[DFT-r2SCAN] Ta29AsN50 in Cm, neutral N vacancy: net moment change per monovacancy (ΔM_vac) = 0.00 Bohr magnetons
[r2SCAN+U] BaNi4O8 (barium nickel oxide) in R-3m, rhombohedral, O interstitial: interstitial oxygen binding energy = 0.00 eV, lattice volume expansion due to a single oxygen interstitial = 2.4 Å3, O-induced change in net cell magnetic moment (one atom added) = 0.01 Bohr magnetons, magnitude of ΔV on incorporation of one O atom = 2.4 Å3
[r2SCAN+rVV10] CsGe2SiP3 in C2/m, monoclinic: elastic shear modulus = 18 GPa, Young's modulus = 44 GPa
[HSEsol] Ba24In15SbP32 in P1, triclinic: calculated Eg (with SOC) = 1.44 eV, energy relative to competing phases = 19 meV atom⁻¹
[DFT-r2SCAN] Zn7Mo15TcO52(PO4) in P1, triclinic: D_calc = 3.43 g/cm^3, atomization energy per atom = 5.25 eV per atom
[DFT-r2SCAN] Ta6B4C5 in C2/m, no spin: enthalpy of formation = -0.54 eV per atom
[DFT-r2SCAN] GdMgAlO4 (gadolinium magnesium aluminum oxide) in Pnma, orthorhombic (remark: the magnetic order is undecided): max. atomic moment = 6.84 Bohr magnetons, saturation magnetization = 0.00 T, energy of the lowest non-ferromagnetic order relative to the ferromagnetic state = 0.0 meV per magnetic atom
[DFT-r2SCAN] Be4Al6O12S in I-43m, cubic: enthalpy of formation = -2.91 eV per atom
[DFT-r2SCAN] NaHf5Ti2Si7Te7 in Cc, monoclinic: magnetic moment per atom = 0.00 μB per atom
[DFT-r2SCAN] LiPt2Zn in Fm-3m, (331) surface: E_vac − EF = 4.23 eV
[DFT-PBEsol] CsSc2PaS4 (cesium scandium protactinium sulfide) in R-3m, rhombohedral: atomic volume = 21.3 Å³ per atom
[r2SCAN+rVV10] Lu5Ag2Sb in I4/mcm, (102) surface: E_vac − EF = 3.40 eV
[DFT-HSE06] Hf2N2IBr in P21/m, monoclinic: calculated electronic band gap = 3.07 eV
[QSGW with the vertex] K2ZnZrSe3S in Cm, monoclinic: vertex-corrected QSGW band gap = 1.89 eV, minimum vertical gap Eg,dir at the vertex-corrected QSGW level = 1.89 eV
[DFT-r2SCAN] AgGa6Br6Cl5 in P1, triclinic: electron effective mass in the lightest direction = 0.31 m0, largest principal value of the conduction-band effective mass tensor = 1.72 m0, splitting between the lowest and next conduction bands at the conduction band minimum = 1.50 eV, minimum CB to CB+1 separation ΔE_min around the CBM = 1.28 eV, magnitude of the exchange splitting of the conduction band edge = 0.00 eV, smallest principal effective mass of holes = 0.48 m0
[DFT-r2SCAN] Zr2W3Re intermetallic in R-3m, rhombohedral, (10-11) face: E_surf = 3.23 J m-2
[r2SCAN+rVV10] niobium tetratelluride in P4/ncc, tetragonal: enthalpy of formation = -0.39 eV per atom
[r2SCANh] NaBe7Ge7PN16 in P1, triclinic: atomic volume = 9.4 Å³ per atom
[DFT-r2SCAN] URu2Si2 in I4/mmm: atomic volume = 16.6 Å³ per atom [measured: volume = 16.30 Å³/atom (diffraction)]
[r2SCAN+rVV10] wurtzite-kesterite AZTS: atomic volume = 22.7 Å³ per atom
[DFT-r2SCAN] InGaF4 in Pnma, neutral In vacancy: net moment change per monovacancy (ΔM_vac) = 0.00 Bohr magnetons
[DFT-r2SCAN] Hf2Zr5B4N4 in R3m, rhombohedral, without spin polarization: enthalpy of formation = -1.47 eV per atom
[DFT-r2SCAN] HfTiWGa4 in I-4m2: atomic volume = 16.0 Å³ per atom
[DFT-r2SCAN] Sr6ThO8 (strontium thorium oxide) in Fm-3m, cubic: atomic volume = 18.5 Å³ per atom